crystal  symmetry  case  measured  theory  remark  result
MnCr₂SiSe₆  R3  -  -  TM  doubtful: it includes the strain energy of another functional's geometry  energy of formation -0.45 eV/atom
InB₃N₂P₂  -  sheet  -  HSE06 hybrid DFT  doubtful  electron affinity 3.64 eV
4Hb-tantalum diselenide  P6₃/mmc  +2.4% biaxial strain in the (10-10) plane, other dimensions held  -  r2SCAN+D3(BJ)  -  density of states within about 0.4 eV of the Fermi level 0.547 states/eV per atom; energy relative to the unstrained cell 8.257 meV/atom; mean in-plane stress, positive in tension 2.411 GPa
PbSnO3  I4/m  at 5 GPa  PbSnO3 (Fd-3m) at ambient pressure: band gap = 2.8 eV (powder, UV-vis diffuse reflectance)  HSE06 hybrid DFT  -  calculated smallest direct gap 2.934 eV
CrPd₃  I4/mmm  at 5 GPa  -  DFT (PBEsol)  -  net moment 0.63 μB/atom
Ru3AlCo3  R3m  -3.6% uniaxial strain along [0001]  -  r2SCAN meta-GGA  not the ground state  density of states within about 0.2 eV of the Fermi level 0.862 states/eV per atom; spin polarisation near the Fermi level -27.62 %; largest spin moment on one atom 2.069 μB
Sc3Ni2Ag3  P-62m  -  -  r2SCAN meta-GGA  -  density 6.916 g/cm³; mean distance to the nearest neighbour 2.701 Å; lattice constant a 7.060 Å; lattice constant c 3.203 Å; mean distance from the Ni site to its 9 nearest neighbours 2.695 Å
Ti₃Ag₃Pt₂  R3̄m  -  -  PBEsol+SOC  -  density of states within about 0.2 eV of the Fermi level 1.132 states/eV per atom